First-principles data

With HSE06@PBE, we obtain for a RbLiF2(001) slab [C2/c] (3.9 Å film) a theoretical band gap of 6.98 eV.

In the lab, bulk MgSiP2 (chalcopyrite, I-42d) shows a band gap of 2.34 eV (UV-vis-NIR transmittance). Calculations on a chalcopyrite MgSiP2(110) slab (4.1 Å film) with HSE06@PBE yield a theoretical band gap of 2.02 eV.

In experiments on SnO (P4/nmm), the optical gap is 4.2 eV (nanostructure, 1 layer, electron energy-loss onset). With DFT (r2SCAN), we obtain for a nanosheet of tetragonal SnO (2 layers) a theoretical band gap of 1.24 eV.

In experiments on bulk Ge2SSe (alloy, Pnma), the band gap is 1.38 eV (polarised absorption and photoreflectance). Calculations on a sheet of Ge2SSe [Pmc21] (4 layers) with HSE06@PBE yield a theoretical band gap of 1.48 eV.

With r2SCANh, we obtain for Ca6SnGeO2 [Fm-3m] a theoretical band gap of 0.54 eV.

With DFT (r2SCAN), we obtain for a TaMoC2(11-20) slab [P-6m2] (8.9 Å film) a theoretical band gap of 0.00 eV.

When bulk FeTe2 (Pnnm) is measured, the band gap is 0.92 eV (thermal gap). Calculations on a marcasite FeTe2(110) slab [Pnnm] (11.9 Å film) with RPBE (remark: doubtful) yield a theoretical band gap of 0.00 eV.

With HSE06@PBE, we obtain for a nanosheet of Hf2Zr2Se5S3 a theoretical band gap of 1.41 eV.

With DFT (PBEsol), we obtain for Sc5MnAl2C2 [I4/mmm] a theoretical band gap of 0.00 eV.

Measurements on bulk TiO2 (brookite, Pbca) find a band gap of 3.2 eV (direct). With hybrid DFT (HSE06), we obtain for the (010) surface of brookite TiO2 [Pbca] (13.8 Å film) a theoretical band gap of 3.80 eV.

Calculations on HfZrTi2N4O2 [P1] with hybrid DFT (HSE06) yield a theoretical band gap of 2.83 eV.

Calculations on Cd6SeS5 [Cm] with DFT (PBEsol) yield a theoretical band gap of 0.90 eV.

With HSE06@PBE, we obtain for a nanosheet of Ge2SeTe [Pmc2_1] (1 layer) a theoretical band gap of 1.23 eV.

Calculations on Bi2SeSI2 [Pmc2_1] with HSE06+D3(BJ) yield a theoretical band gap of 2.27 eV.

With WC, we obtain for the (001) surface of Ni3In2Sb2 [C2/m] (5.1 Å film) a theoretical band gap of 0.00 eV.

Calculations on a SnSiO4(010) slab [Cmmm] (6.4 Å film) with HSE06@PBE yield a theoretical band gap of 3.33 eV.

Calculations on a MgCdTe2(11-20) slab [R3m] (11.4 Å film) with DFT (r2SCAN) yield a theoretical band gap of 2.25 eV.

Calculations on the (10-10) surface of NaLi2H3 [P-3m1] (13.1 Å film) with DFT (LDA) yield a theoretical band gap of 2.66 eV.

With PW91, we obtain for an α-quartz BeF2(0001) slab (8.7 Å film) a theoretical band gap of 7.26 eV.

With hybrid DFT (HSE06), we obtain for the (100) surface of Al3P2As [Imm2] (5.9 Å film) a theoretical band gap of 0.96 eV.

Calculations on the (110) surface of AgCuZn2 [P4/mmm] (6.4 Å film) with DFT (PBE) yield a theoretical band gap of 0.00 eV.

Experimentally, bulk Si (diamond cubic, Fd-3m) has a band gap of 1.12 eV (300 K, absorptance spectroscopy with Tauc analysis). With hybrid DFT (HSE06), we obtain for the (111) surface of diamond cubic Si [Fd-3m] (6.3 Å film, hydrogen-capped) a theoretical band gap of 2.10 eV.

With DFT (PBE), we obtain for CsRbKScH6 [F-43m] a theoretical band gap of 2.89 eV.

Calculations on HfZrGeSiO8 [I-4] with LAK yield a theoretical band gap of 4.94 eV.